## Ag2SrSi2 (I4/mmm), +1% (001) biaxial strain
RPBE results
density of states within about 0.2 eV of the Fermi energy: 0.305 states/eV per atom

## beta-InSe (P63/mmc)
PET-OMAD-S+D3(BJ) (machine-learned potential) results
incompressibility: 33 GPa
experiment: InSe (phase not stated): bulk modulus = 24 GPa

## TiHf2GeO8 (P2)
DFT (r2SCAN) results
mean atomic volume: 12.4 Å3/atom

## Al6GaScN8 (Pm)
PET-OMAD-S (machine-learned potential) results
shear modulus (VRH average): 97.81 GPa
Young's modulus (Voigt–Reuss–Hill average): 249.8 GPa

## Ge4N4OS (Cm), [010] axis strained uniaxially by +2%
HSE06@PBE results
calculated minimum direct band gap: 4.046 eV

## PtPdSi2 (Pmn21), +3.38% shear strain between [001] and [100]
RPBE results
density of states within about 0.2 eV of the Fermi energy: 0.239 states/eV per atom

## NbRuCa2O6 (P4/mmm), at p = 1.5 GPa
DFT (PBEsol) results
density of states within about 0.2 eV of the Fermi energy: 0.309 states/eV per atom
DOS spin polarization near E_F: 4.30 %
maximum local spin moment: 0.104 μB

## CdCu2GeSe4 (I-42m)
HSE03 results
calculated minimum direct band gap: 0.527 eV
experiment: band gap = 1.2 eV (tetragonal stannite, single crystal, 300 K, optical absorption)

## SnRe4Y2GeC2 (Amm2)
DFT (PBEsol) results
ρ_calc: 11.36 g/cm³
mean NN distance: 2.221 Å
a: 7.638 Å
b lattice parameter: 4.007 Å
c-axis lattice parameter: 10.87 Å
mean bond length between the Sn site and its 6 nearest neighbours: 2.649 Å

## Ag3Pt (Pm-3m)
DFT (PBE) results
incompressibility: 118 GPa

## Fe6TeSe5 (R32)
MACE-MPA-0 (machine-learned potential) results
remark: doubtful: it relaxed to a cell whose proportions differ from the given one's by over 8%
shear modulus (VRH average): 21.35 GPa
Young's modulus (Voigt–Reuss–Hill average): 55.91 GPa
isotropic Poisson ratio (VRH): 0.309
longitudinal sound velocity v_l (polycrystalline): 3.248 km/s
v_t (polycrystal): 1.706 km/s
Debye temperature Θ_D from the average sound velocity: 224.6 K

## Cd4Se3Te (P3m1), biaxially strained by +2.4% in the (0001) plane, cell otherwise fixed
hybrid DFT (HSE06) results
calculated band gap: 0.90 eV

## ScInN2 (R3m)
DFT (LDA) results
calculated band gap: 0.88 eV

## MoWS4, ultrathin sheet, biaxial strain ε_∥ = +1%
PET-OMat-S (machine-learned potential) results
softest optical mode frequency at q = 0 (negative if unstable): 140.1 cm-1

## CuInSe2 (P-4m2), +1% biaxial strain in the (001) plane
PET-OMat-S (machine-learned potential) results
remark: without LO-TO splitting
top zone-centre optical mode: 194 cm-1
experiment: unstrained CuInSe2 (I-42d): highest zone-centre phonon = 212 cm⁻¹ (unpolarised far-infrared reflectivity)

## Pt3CoSi4 (Pm)
DFT (r2SCAN) results
a: 5.402 Å
b lattice parameter: 3.530 Å
c-axis lattice parameter: 5.925 Å
ρ_calc: 11.12 g/cm³
mean NN distance: 2.354 Å
conventional unit-cell parameter β: 90.39 °

## B3 AlP, +0.8% (001) biaxial strain
PET-OMat-S (machine-learned potential) results
remark: without LO-TO splitting
top zone-centre optical mode: 424 cm-1
experiment: unstrained AlP (F-43m): zone-centre TO phonon = 54.6 meV (300 K)

## BaScPI2 (P-6m2), at p = 6 GPa
rVV10 results
mean atomic volume: 34.4 Å3/atom

## PbHfCSn (R3m)
rev-vdW-DF2 results
mean atomic volume: 23.3 Å3/atom

## Sb2V2P3Cl3 (Pmm2), at p = 0.5 GPa
AM05 results
mean atomic volume: 21.7 Å3/atom

## Zn2SeTe (P3m1)
DFT (PBE) results
electron effective mass m*: 0.10 m_0

## Nb8AsP7 (C2), uniaxial strain ∥ [100]: +1.5%, transverse dimensions constant
MACE-MPA-0 (machine-learned potential) results
ΔE vs. the undeformed cell: 4.174 meV/atom
uniaxial stress σ (positive in tension): 5.491 GPa

## Bi2STe2 (R3m)
PBE+D3(BJ) results
ρ_calc: 7.670 g/cm³
mean NN distance: 2.971 Å
a: 4.265 Å
c-axis lattice parameter: 29.07 Å
mean distance between the Bi site and its first-shell neighbors: 3.036 Å
experiment: Bi2STe2 (tetradymite, R-3m): density = 7.3 g/cm³

## NiPt (P-6m2), +3.6% uniaxial strain along [0001]
vdW-DF-C09 results
density of states within about 0.2 eV of the Fermi energy: 1.830 states/eV per atom
mean Fermi velocity ⟨v_F⟩: 2.480 10⁵ m/s
DOS spin polarization near E_F: -76.40 %
maximum local spin moment: 0.801 μB
uniaxial stress σ (positive in tension): 9.404 GPa
experiment: unstrained Ni0.5Pt0.5 (alloy, Fm-3m): ordered moment = 0.28 μB (for Ni, magnetic diffuse neutron scattering)

## SiGe3O8 (C2)
DFT (PBEsol) results
formation enthalpy: -1.95 eV atom⁻¹

## Nb5TaN6 (C2/m), -1% (001) biaxial strain
PET-MAD-S 1.6 (machine-learned potential) results
ΔE vs. the undeformed cell: 3.932 meV/atom
average in-plane normal stress (+ tensile, − compressive): -5.874 GPa

## K8Te3Se (Pm-3m)
DFT (PBE) results
remark: doubtful
directionally averaged hole effective mass (harmonic mean): 7.274 m_0

## GeSi2O6 (C222), [100] axis strained uniaxially by +1.6%
DFT (PBE) results
maximum distance from Si to its first-shell neighbors: 1.628 Å
mean ε_trans: -0.559 %

## GaCuSiO4 (I212121), at p = 3 GPa
DFT (PBEsol) results
mean atomic volume: 11.0 Å3/atom

## ZnSiN2 (P21/c)
HSE06@PBE results
calculated band gap: 4.41 eV

## zinc-blende GaN, uniaxial strain ∥ [111]: +1.5%, transverse dimensions constant
PBE0@PBE results
calculated band gap: 3.50 eV
experiment: unstrained GaN (zincblende, F-43m): band gap = 3.23 eV (298 K)

## Al5InAs2Sb4 (P3m1)
DFT (r2SCAN) results
calculated minimum direct band gap: 0.704 eV